Compound & Symmetry & Case & experiment & Functional & Remark & Result \\
\hline
GaS & - & sheet, in the GaSe lattice & - & DFT (PBE) & - & nearest-neighbor distance averaged over all atoms 2.418 Å; vertical height h between the lowest and highest atoms 4.475 Å; ⟨d⟩ from the S site to its 3 NNs 2.418 Å \\
orthorhombic NbTiMoN$_3$ & Amm2, no. 38 & (001) plane strained biaxially by +1.6% & - & r2SCAN meta-GGA & - & unit cell dimension a 2.851 Å; length of lattice vector b 2.956 Å; unit cell dimension c 14.87 Å; density 7.386 g/cm3; nearest-neighbor distance averaged over all atoms 2.178 Å; minimum first-shell coordination distance d$_{min}$ of Nb 2.188 Å \\
trigonal FeCo$_2$ & P-3m1, no. 164 & - & - & MEAM (force field) & - & V/N 11.4 A^3/atom \\
h-MgO & P63/mmc & - & MgO (rocksalt, Fm-3m): electronic permittivity = 2.94 & DFT (PBEsol) & - & lowest optical phonon frequency at Γ (imaginary shown as negative) 290.5 cm^-1; average high-frequency dielectric constant 2.997 \\
orthorhombic InBAsP & Pmm2, no. 25 & - & - & DFT (PBE) & - & enthalpy of formation 0.14 eV per atom \\
rhombohedral Sb$_2$S$_3$ & R-3m, no. 166 & (0001) plane strained biaxially by -1.2% & unstrained Sb2S3 (Pnma): band gap = 1.7 eV (0 K) & HSE06 hybrid DFT & - & calculated E$_g$ 0.58 eV \\
tetragonal BeCdSi$_2$P$_4$ & I-4, no. 82 & - & - & r2SCAN meta-GGA & - & enthalpy of formation -0.32 eV per atom \\
orthorhombic Sb$_2$IrAlO$_6$ & Pmm2, no. 25 & - & - & rev-vdW-DF2 & - & enthalpy of formation -1.43 eV per atom \\
hexagonal ZrSiC$_2$ & P6$_3$mc, no. 186 & (0001) plane strained biaxially by +1.5% & - & DFT (PBE) & - & unit cell dimension a 3.363 Å; unit cell dimension c 11.22 Å; density 4.333 g/cm3; nearest-neighbor distance averaged over all atoms 1.991 Å; minimum first-shell coordination distance d$_{min}$ of Si 1.903 Å; maximum first-shell bond length around silicon 2.022 Å \\
trigonal SnNb$_2$S$_6$ & P-3m1, no. 164 & - & - & PBE+D3(BJ) & - & V/N 19.7 A^3/atom \\
21R-SiC & R3m, no. 160 & +1.5% [0001] uniaxial strain & - & non-SCC DFTB (tight binding) & - & energy relative to the unstrained structure 3.284 meV per atom; uniaxial stress σ (positive in tension) 6.297 GPa \\
tetragonal LiZnPO$_4$ & I-4, no. 82 & - & - & DFT (PBEsol) & - & hole effective mass (harmonic mean over directions) 2.703 m_0 \\
tetragonal NbP & I4$_1$md, no. 109 & (001) plane strained biaxially by +1% & unstrained NbP (I41md): highest zone-centre phonon = 391 cm⁻¹ (single crystal, Raman at room temperature) & r2SCAN meta-GGA & without LO-TO splitting & ω$_{max}$(Γ) 387 cm^-1 \\
SnO2 & C2/c & - & SnO2 (rutile, P42/mnm): formation enthalpy = -138.8 kcal/mol, or -2.006 eV/atom & SevenNet-0 (machine-learned potential) & - & enthalpy of formation -1.43 eV per atom \\
WTe$_2$ & - & sheet, -0.5% in-plane biaxial strain & - & Stillinger-Weber (force field) & - & energy relative to the unstrained structure 0.602 meV per atom; average in-plane stress σ$_{2D}$ (+ tensile, − compressive) -0.528 N/m \\
cubic CuRh$_2$Se$_4$ & Fd-3m, no. 227 & ε$_{biax}$ = +1% in the (110) plane, all other strains zero & - & CHGNet 0.3.0 (machine-learned potential) & - & energy relative to the unstrained structure 1.875 meV per atom; average of the two in-plane principal stresses (tension taken as positive) 1.414 GPa \\
tetragonal Pb$_2$TiNbO$_6$ & P4/mmm, no. 123 & - & - & DFT (PBE) & doubtful & maximum local spin moment 0.174 μ_B \\
orthorhombic Cd$_2$ZnS$_2$Se & Imm2, no. 44 & - & - & DFT (PBEsol) & - & average electron effective mass 0.10 m_0 \\
monoclinic ordered W$_{0.25}$Mo$_{0.75}$SSe & Pm, no. 6 & (001) plane strained biaxially by -1% & - & GFN1-xTB (tight binding) & doubtful: it relaxed to a cell whose proportions differ from the given one's by over 8% & calculated E$_g$ 0.99 eV \\
tetragonal Hf$_2$ZrNbO$_8$ & P-4m2, no. 115 & +1.5% [110] uniaxial strain & - & r2SCAN meta-GGA & - & average lateral strain -0.329 % \\
Nb2W2Se7Te & P3m1 & - & - & DFT-LDA & doubtful: it includes the strain energy of another functional's geometry & enthalpy of formation -0.67 eV per atom \\
Hf2ZrSiO8 & P-4m2 & on the lattice of Hf2ZrTiO8 & - & DFT (PBE) & - & calculated smallest direct gap 1.508 eV \\
orthorhombic CaCO$_3$ & Pnma, no. 62 & ε$_{biax}$ = +2.4% in the (001) plane, all other strains zero & - & r2SCAN meta-GGA & doubtful & hole effective mass (harmonic mean over directions) 3.031 m_0 \\
tetragonal CdTeMoO$_6$ & P-42$_1$m, no. 113 & (001) plane strained biaxially by +1.2% & unstrained CdTeMoO6 (tetragonal, P-421m): band gap = 3.59 eV & HSE06@PBE & - & calculated smallest direct gap 4.671 eV \\
orthorhombic Ba2SiO4 & Pnma & -1.5% biaxial strain in the (010) plane & - & DFT (PBEsol) & - & maximum first-shell bond length around barium 2.783 Å; relative change in the (010) interplanar spacing 1.306 % \\
cubic NaCu$_2$ & Fd-3m, no. 227 & - & - & WC & - & average DOS within approximately ±0.2 eV of the Fermi level 0.277 states/eV per atom \\
trigonal BaCa$_2$F$_6$ & P-3m1, no. 164 & (0001) plane strained biaxially by +0.8% & - & DFT (PBEsol) & - & calculated E$_g$ 6.56 eV \\
InS & - & sheet, uniaxially strained in-plane by +0.8%, normal to a shortest lattice vector & - & HSE06 hybrid DFT & - & calculated E$_g$ 2.53 eV \\
orthorhombic TaNb$_2$C$_3$ & Amm2, no. 38 & in the TaNb$_2$N$_3$ lattice & - & DFT (PBEsol) & - & average DOS within approximately ±0.2 eV of the Fermi level 0.736 states/eV per atom \\
tetragonal YScN$_2$ & P4/mmm, no. 123 & +2% [110] uniaxial strain & - & SevenNet-0 (machine-learned potential) & - & energy relative to the unstrained structure 3.909 meV per atom; uniaxial stress σ (positive in tension) 4.617 GPa \\
monoclinic NaVO$_2$ & C2/m, no. 12 & (100) plane strained biaxially by +0.8% & - & PET-OMat-S (machine-learned potential) & - & energy relative to the unstrained structure 0.686 meV per atom; average of the two in-plane principal stresses (tension taken as positive) 1.309 GPa \\
δ-AuSn & P63/mmc & +2% uniaxial strain along [11-20] & - & LAK & - & average DOS within approximately ±0.2 eV of the Fermi level 0.337 states/eV per atom; average electron speed at the Fermi level 11.44 10⁵ m/s; uniaxial stress σ (positive in tension) 0.582 GPa \\